Calculated properties

1. ZrSiS [P4/nmm], Cl_S defect, 1 out of 8: SCAN (remark: doubtful: it includes the strain energy of another functional's geometry) energy of substitution 0.82 eV
2. LaScBiAlO6 [R3], Zn substituting for Al, 1 in 4: DFT (PBE) cell parameter a 5.782 Å, lattice parameter c 14.06 Å, mean dopant–neighbour distance over the 6 closest atoms 2.103 Å, lattice volume change on a per-atom basis 1.348 %
3. H4MgCdO4 [C2/m]: HSE06@PBE calculated E_gap 4.17 eV
4. Cs3BrI2 (100) surface [Cmmm], 9.4 Å thin film: DFT (PBEsol) IP 4.77 eV
5. Cu4Al3 [R-3m], (11-20) surface, 6.7 Å film: PET-OMat-S (machine-learned potential) E_surf 1.21 J m-2
6. TiN [I4/mmm], S substituting for N, under +0.75% of biaxial strain in the (001) plane, 1 in 16: DFT-LDA electronic density of states near the Fermi level (within about 0.4 eV) 0.404 states/eV per atom
7. K2AlF5 [P4/mmm]: PET-MAD-S 1.6 (machine-learned potential) bulk modulus B 36 GPa
8. Cs2KScH6 [Fm-3m]: DFT (PBE) enthalpy of formation -0.30 eV atom⁻¹
9. LuYO3 [C2/m]: r2SCAN meta-GGA hole effective mass (harmonic mean over directions) 0.965 m0
10. Sr3ZrTiRuO9 [P3m1], La_Sr defect (site 2 of 3), 11.1% La-doped: revPBE electronic density of states near the Fermi level (within about 0.4 eV) 0.209 states/eV per atom, spin polarization P close to the Fermi level -68.63 %, net spin magnetisation per cell 4.975 μB, largest local magnetic moment (spin contribution) 1.162 μB
11. MgTe, (10-10) slab, thickness of about 12 Å, with substitution of the outermost Te by Se: PBE+D3(BJ) IP 5.82 eV
12. CdGeSe2 [R3m], two-dimensional crystal, 2 ML: rev-vdW-DF2 mean distance to the closest neighbouring atom 2.605 Å, thickness between the outermost atoms 12.73 Å, mean layer spacing 7.811 Å
13. Zr2SnPtS8 [C2/m], sheet, 1 layer: r2SCAN+D3(BJ) (remark: doubtful) hole effective mass (harmonic mean over directions) 0.420 m0
14. In2Ga2ScAlN6 [P1]: PET-OMat-S+D3(BJ) (machine-learned potential) enthalpy of formation -0.75 eV atom⁻¹
15. In2S3 [Cc], Mg substituting for In (4-fold site), 25% Mg: DFT (PBEsol) calculated largest energy gap near the Fermi level 0.864 eV, calculated gap between the highest occupied and lowest unoccupied levels 0.292 eV [measured: undoped In2S3 (I41/amd): band gap = 1.96 eV]
16. V2HfTa2C5 (010) surface [Imm2], 4.4 Å thin film: DFT (PBE) E_surf 1.56 J m-2
17. Ag2InGaSe4 (100) surface [I-4], 15.0 Å thin film: DFT (PBEsol) IP 5.70 eV
18. lithium-intercalated graphite (LiC6), Cu_Li defect, 1-in-6 doping, with -3% equibiaxial strain parallel to (0001): DFT (PBEsol) energy of substitution 2.82 eV
19. CdZnSSe (010) surface [Pmc21], 21.1 Å thin film: r2SCAN meta-GGA IP 5.89 eV
20. CdHgSTe (11-20) surface [P3m1], 6.6 Å thin film: DFT (PBEsol) EA 4.22 eV
21. FeNiB2 [Amm2], neutral V_B defect (site 1 of 2), 24-atom simulation cell, with respect to the elemental phases: DFT (PBEsol) defect formation enthalpy ΔH_f 1.04 eV
22. PbCdS2 [Pmn21]: DFT (PBEsol) cell volume per atom 23.6 Å³ per atom
23. antimonselite (Sb2Se3), two-dimensional crystal, 1-layer slab: TPSS IP 5.25 eV [measured: Sb2Se3 (orthorhombic, Pbnm setting, Pnma): ionisation energy = 5.13 eV ((100) face, XPS valence band edge and secondary electron cut-off)]
24. Ag2Cu2Al (11-20) surface [R3m], 4.2 Å thin film: DFT (PBEsol) mean distance to the closest neighbouring atom 2.522 Å, slab thickness between the outermost nuclei 2.921 Å, shortest nearest-neighbor distance 2.317 Å